First-principles data

SnSi2Ge3 (Imm2), (010) surface, 18.2 Å film, hydrogen-capped
functional: r2SCAN
calculated direct band gap: 0.712 eV

orthorhombic zinc germanium nitride (100) (Pna21), 8.3 Å thick layer
functional: PBE+D3
calculated direct band gap: 1.252 eV
measured: bulk ZnGeN2 (Pna21): band gap = 3.2 eV

ZnSiSb2 (R3m), (11-20) surface, 4.3 Å film
functional: r2SCAN+SOC
calculated direct band gap: 0.846 eV

Ge1 Sc2 Se1 Te3 (010) (Imm2), 8.6 Å thick layer
functional: HSEsol
calculated direct band gap: 1.145 eV

YSeH (P-6m2), (11-20) surface, 5.7 Å film
functional: LAK
calculated direct band gap: 1.583 eV

Se1 Te1 W1 (R3m), isolated sheet, 3 layers thick
functional: r2SCAN+D3(BJ)
calculated direct band gap: 0.277 eV

orthorhombic SrCuO2 (001), 8.0 Å thick layer
functional: LDA
calculated direct band gap: 0.539 eV
measured: SrCuO2 (Cmcm): optical gap = 1.42 eV (roughly, for light polarised along the Cu–O chains, at 300 K, by optical absorption and photoreflectance, on a single crystal)

Al4GeO8 (C2/m)
functional: PBE
calculated direct band gap: 3.746 eV

Cd1 Pb1 Se2 (Pmn21)
functional: HSE06@PBE
calculated direct band gap: 1.491 eV

Cl1 F1 Li2 (P4/mmm)
functional: HSE06@PBE
calculated direct band gap: 7.922 eV

ordered AlP0.4As0.6 (100) (I-4m2), 5.9 Å thick layer
functional: LDA
calculated direct band gap: 0.488 eV

ordered Bi2S1.5Te1.5 (Cm)
functional: RPBE+D3
calculated direct band gap: 0.544 eV
measured: Bi2S1.5Te1.5 (alloy, R-3m): band gap = 0.2 eV (ARPES at 10-80 K)

Ge1 O4 Zr1 (100) (Cmmm), 6.6 Å thick layer
functional: PBE
calculated direct band gap: 1.637 eV

Al2 I2 P2 Zn1 (Fmm2), isolated sheet, 1-layer-thick film
functional: HSE06
calculated direct band gap: 2.697 eV

lead selenide (PbSe) (Cmcm)
functional: GLLB-SC
calculated direct band gap: 1.642 eV
measured: PbSe (rocksalt, Fm-3m): smallest direct gap = 0.29 eV (300 K, direct)

TaVO5 (P21/m), (001) surface, 12.4 Å film
functional: HSE06
calculated direct band gap: 2.181 eV

GaAlN2 (P3m1), (11-20) surface, 6.3 Å film
functional: PBE0@PBE
calculated direct band gap: 4.140 eV

ordered Zr0.75Ti0.25Se2 (Pmm2)
functional: LDA
calculated direct band gap: 0.463 eV

KLaHf2O6 (I-42m), (100) surface, 11.4 Å film
functional: PBEsol
calculated direct band gap: 3.787 eV

cadmium telluride (CdTe), (10-10) thin film, thickness ≈ 12 Å, S substituted for the outermost Te
functional: revTPSS
calculated direct band gap: 1.290 eV

CdSnO3 (Pnma), (001) surface, 5.6 Å film
functional: PBE
calculated direct band gap: 1.035 eV
measured: bulk CdSnO3 (Pnma): band gap = 3.0 eV (powder)

yttrium bromide (YBr3) (C2/m), isolated sheet, 1-layer-thick film
functional: PBE+D3(BJ)
calculated direct band gap: 4.051 eV

ordered CdS0.8Se0.2 (R3m)
functional: PBE
calculated direct band gap: 0.679 eV

SnBiSbTe4 (R3m), sheet, 2 layers
functional: HSEsol
calculated direct band gap: 0.654 eV

α-Sn (Fd-3m), (001) surface, 11.6 Å film, hydrogen-capped
functional: r2SCAN+SOC
calculated direct band gap: 0.455 eV
measured: bulk Sn (Fd-3m): band gap = 0 eV (at an unstated temperature)

Cs1 Ga1 Se3 (010) (P21/c), 19.2 Å thick layer
functional: PBE0@PBE
calculated direct band gap: 3.583 eV
measured: bulk Cs1 Ga1 Se3 (monoclinic, one-dimensional chains with diselenide units, P21/c): band gap = 2.17 eV (powder, UV/vis diffuse reflectance)

SnGeS2 (Cm)
functional: HSE03
calculated direct band gap: 0.360 eV

silicon (Si), (001) surface plane, H-terminated 8.2 Å slab
functional: r2SCAN
calculated direct band gap: 1.713 eV
measured: bulk Si (Fd-3m): smallest direct gap = 3.4 eV (298 K, at Γ)

ordered CdSe0.5S0.5 (Pmn21)
functional: AM05
calculated direct band gap: 0.863 eV

Mo1 Se1 Te1 (P-3m1), isolated sheet, 2 layers thick
functional: PBE
calculated direct band gap: 1.268 eV

B1 yttrium nitride
functional: HSE06@PBE
calculated direct band gap: 1.650 eV
measured: smallest direct gap = 1.45 eV (powder, optical absorption edge)

ordered AgCl0.5Br0.5 (11-20) (R-3m), 6.1 Å thick layer
functional: HSE06@PBE
calculated direct band gap: 2.244 eV